Computed values

1. TaHf2Mo3Al2 (C2): DFT-PBEsol volume 16.8 Å³ per atom
2. BeCu2SiS4 (I-42m), biaxial ε_∥ = +3%, (100) plane: DFT-r2SCAN volume 17.0 Å³ per atom
3. PdIn (Pm-3m), biaxial ε_∥ = +1%, (111) plane: DFT-PBEsol volume 17.3 Å³ per atom
4. CrMoSi4C6 (P3m1): DFT-PBEsol volume 10.8 Å³ per atom
5. InAl2PAs2 (I-4m2), at a pressure of 1 GPa: GFN1-xTB (tight binding) volume 22.9 Å³ per atom
6. MgGeAsP (I212121): DFT (LDA) volume 22.7 Å³ per atom
7. V3Cr2W7 (Immm), biaxial ε_∥ = +1.2%, (100) plane: PET-OMAD-S (machine-learned potential) volume 14.4 Å³ per atom
8. ordered AgIn0.5Ga0.5Se2 (I-4): PET-MAD-S 1.6 (machine-learned potential) volume 26.4 Å³ per atom
9. MoBr6 (P-31m), at 3 GPa: DFT (LDA) volume 24.0 Å³ per atom
10. Li5PS (P4/mmm): r2SCAN+D3(BJ)-ATM volume 13.8 Å³ per atom
11. ordered Hg0.25Zn0.75S0.25Se0.75 (P3m1): DFT-r2SCAN volume 23.5 Å³ per atom
12. InAlO3 (R3c): DFT-HSE06 volume 10.2 Å³ per atom
13. Lu3CuAg2O6 (C2/m): SevenNet-0 (machine-learned potential) volume 15.5 Å³ per atom
14. Ba2CaPbSe4 (P2/m): r2SCAN+rVV10 volume 31.6 Å³ per atom
15. AlAsO4 (P3121), biaxial ε_∥ = -0.75%, (0001) plane: DFT-HSE06 volume 14.1 Å³ per atom [experiment: unstrained AlAsO4 (P3121): volume 13.63 Å³/atom (293 K, diffraction)]
16. TaN2F4 (P-1), under uniaxial strain of -3% in the [001] direction: rVV10 volume 16.5 Å³ per atom
17. Mo3Rh (Pm-3n): DFT (LDA) volume 14.7 Å³ per atom
18. BaTiAs2 (P63/mmc): DFT-HSE06 volume 24.4 Å³ per atom
19. Mn3Al (Fm-3m): DFT-PBEsol (remark: not the ground state) volume 11.1 Å³ per atom
20. Al3BAs4 (Pmm2): DFT-HSE06 volume 20.4 Å³ per atom
21. CuAu-ordered In0.5Ga0.5Sb, (1,1) superlattice: DFT (LDA) volume 30.7 Å³ per atom
22. BC8 Ge: DFT-HSE06 volume 21.1 Å³ per atom [experiment: Ge (Fd-3m): volume 22.63 Å³/atom (diffraction)]
23. WAlO4 (Cmmm), biaxial ε_∥ = +3.6%, (010) plane: rSCAN volume 10.4 Å³ per atom [experiment: unstrained WAlO4 (C2/m): volume 9.78 Å³/atom (diffraction)]
24. C15b MgSnCu4: HISS volume 14.6 Å³ per atom
25. In2BiSbSe4 (P2/m), biaxial ε_∥ = +1.6%, (001) plane: DFT-r2SCAN volume 28.2 Å³ per atom
26. ordered Cd0.5Zn0.5PbSb0.5P1.5 (P1), at a pressure of 8 GPa: DFT-PBEsol volume 23.8 Å³ per atom
27. Nb2Se5 (C2/m): vdW-DF3-opt2 volume 33.3 Å³ per atom
28. FrNbN2 (Fd-3m): DFT-r2SCAN volume 22.2 Å³ per atom
29. ordered MoSSe0.5Te0.5 (P3m1): rVV10 volume 21.0 Å³ per atom
30. Ba2LaTaO6 (Fm-3m): DFT-HSE06 volume 16.4 Å³ per atom
31. tetragonal PbWO4, starting from the C2/c structure: DFT-r2SCAN volume 15.1 Å³ per atom [experiment: volume 14.91 Å³/atom (1 K, diffraction)]
32. TiSi5C6 (P3m1): DFT (LDA) volume 10.6 Å³ per atom